crystal, space group, functional, volume [A^3/atom], lab value
Be3ZnO4, Amm2, SevenNet-0 (machine-learned potential), 8.6, -
Cu1 Ni3 Zn4, I4/mmm, PBEsol, 11.7, -
ordered NbBr₂.₅Cl₁.₅, Cm, PET-MAD-S 1.6+D3(BJ) (machine-learned potential), 27.5, -
Ba3 O9 Ru2 Sn1, P3̄m1, PBEsol, 13.2, -
NaLiTa2O6, R3, PBE, 11.7, -
B6 Mg2 Mn1, C2/m, PBE, 9.0, -
Pb2 S3 Se1 Sn2, I4/mmm, PET-OMAD-S (machine-learned potential), 25.4, -
ZrTiO4, Pmn21, rigid-ion Morse (force field), 19.3, -
AgAlSSe, Cc, PET-MAD-S 1.6 (machine-learned potential), 22.8, -
Co3 Ga1 Nb1 Ta1, P6̄m2, MACE-MPA-0 (machine-learned potential), 13.2, -
Nb3AsP2, Cm, PBEsol, 16.1, -
zinc-blende GaP, -, SCAN, 20.3, volume 20.24 Å³/atom (diffraction)
As1 I1 Rh1, P3m1, PBE+D3(BJ), 21.9, -
ScInN2, P4/mmm, r²SCAN, 12.0, -
cristobalite-type GeO₂, P4₁2₁2, PBEsol, 14.9, GeO2 (P42/mnm): volume 9.21 Å³/atom (diffraction)
Cl12 Cs4 Ge1 Sn1, R3̄m, r2SCAN+D3(BJ)-ATM, 30.4, -